When the (11-20) surface of AgHF2 (R-3m) (3.7 Å film) is calculated with HSE06@PBE, the ionization potential is 8.00 eV.
When Li3In2CoO6 (C2/m) is calculated with PBE+U (remark: doubtful), the hole mass (harmonic mean over directions) is 1.880 m_e.
We ran PET-OMAD-S (machine-learned potential) on Hf4AuCu (C2/m) and found that its lowest optical phonon at the zone centre (negative if imaginary) is 23.70 cm⁻¹.
We ran vdW-DF-cx on Bi2Te3 (R-3m) (remark: doubtful: the gap is so narrow that the bands may be inverted) and found that its hole mass (harmonic mean over directions) is 0.055 m_e. In the lab, it shows a hole mass of 0.21 m_e (300 K).
When TiHfTaNbO8 (P-1) is calculated with DFT-PBE, the density is 7.255 g/cm³, the mean distance to the nearest neighbour is 2.027 Å, the lattice constant a is 4.808 Å, the lattice constant b is 5.725 Å, the lattice constant c is 5.735 Å and the mean distance from Hf to its 6 nearest neighbours is 2.090 Å.
When a HfTiO4(0 1 0) slab (P21/m) (7.3 Å film) is calculated with LDA+U (remark: doubtful: it includes the strain energy of another functional's geometry), the surface energy is 0.97 J/m2.
When a rutile-type IrO2(1 0 0) slab (11.4 Å film) is calculated with BLYP, the work function is 5.80 eV.
When TaNbP2O10 (P4mm) is calculated with DFT-PBE, the formation energy is -2.54 eV/atom.
We ran DFT-PBEsol on the (001) surface of AuSb2 (Pa-3) (10.0 Å film) and found that its surface energy is 0.45 J/m2.
When the (001) surface of CaSeO4 (I41/a) (11.6 Å film) is calculated with DFT-PBEsol, the ionization potential is 7.60 eV.
We ran PET-OMat-S+D3(BJ) (machine-learned potential) on the point defect Bi_Zr in SrZrO3 (Imma) (1 in 6) and found that its substitution energy is 8.02 eV.
We ran HSE06+D3(BJ)-ATM on the point defect V_O^0 (5-fold site) in YAlO3 (Imma) (40-atom cell) and found that its calculated widest gap near the Fermi level is 3.281 eV and its calculated gap between filled and empty levels is 2.669 eV.
We ran SevenNet-l3i5 (machine-learned potential) on the point defect Al_i^0 in EuCo2Al9 (P6/mmm) (24-atom cell, from the pure elements) and found that its formation energy is 1.51 eV.
When the (001) surface of rock-salt SrS (Fm-3m) (11.8 Å film) is calculated with DFT (LDA), the electron affinity is 2.50 eV.
We ran DFT-PBEsol on a PdSeS(0 0 1) slab (P21/c) (11.6 Å film) and found that its surface energy is 0.61 J/m2.
When IrMn (P4/mmm) is calculated with DFT (LDA), the lattice constant a is 2.596 Å, the lattice constant c is 3.584 Å, the density is 16.98 g/cm³, the mean distance to the nearest neighbour is 2.566 Å and the shortest distance between two atoms is 2.566 Å. When IrMn (P4/mmm) is measured, a = 2.726, c = 3.643 Å (diffraction).